DFT results

Calculations on the (100) surface of TiNbCu2 (P2/m) (9.6 Å film) with PW91 yield a near-Fermi-level density of states (DOS, window half-width ≈ 0.2 eV) of 1.105 states/eV per atom.
With rev-vdW-DF2, we obtain for a neutral W vacancy (site 3 of 3) in W3MoSSe7 (P3m1) (36-atom cell, from the pure elements) (remark: doubtful: it includes the strain energy of another functional's geometry) an E_f of 4.9 eV.
With r2SCAN+rVV10, we obtain for a 2D form of CdGeI4 (Pm) (3L) an E_vac − E_VBM of 6.1 eV.
With LAK, we obtain for the neutral Cu interstitial in half-Heusler ScPdSb (24-atom supercell) a calculated energy gap between occupied and unoccupied states of 0.000 eV.
Calculations on a 2D form of ordered In0.5Ga0.5S0.5Se0.5 (P-3m1) (2L) with r2SCAN+rVV10 yield a calculated band gap E_g of 1.6 eV.
With PBE+D3(BJ), we obtain for a neutral Cd vacancy in CdCl2 (R-3m) (48-atom cell) a net magnetic moment of the simulation cell (spin only) of 2 μB and a max. atomic spin moment m_s of 0.172 μB.
With r2SCAN+D3(BJ), we obtain for a P dopant on an As site (site 2 of 3) in InAl5As6 (P-3m1) (1 in every 18 substituted) a near-Fermi-level density of states (DOS, window half-width ≈ 0.4 eV) of 0.192 states/eV per atom.
With BLYP, we obtain for the (010) surface plane of ordered Ni2Ge0.5Si0.5 (Pmn2_1) (5.0 Å thin film) a work function φ of 4.2 eV.
With DFT (PBEsol), we obtain for a substitutional Al impurity in BC8 C (1 in every 32 substituted) a net magnetic moment of the simulation cell (spin only) of 0.967 μB and a max. atomic spin moment m_s of 0.257 μB.
Calculations on ordered In0.5Ga0.5P0.25Sb0.25As0.5 (C2) with PET-MAD-S 1.6+D3(BJ) (machine-learned potential) yield a B_0 of 59 GPa.
With HSE06@PBE, we obtain for the (10-10) surface plane of GaN (11.2 Å thin film) a calculated band gap E_g of 2.6 eV. In the lab, bulk GaN (wurtzite, P63mc) shows a band gap of 3.4 eV (optical).
Calculations on Li4CaPbTa4O14 (Cmmm) with DFT (PBEsol) yield a mean atomic volume of 12 Å³ per atom.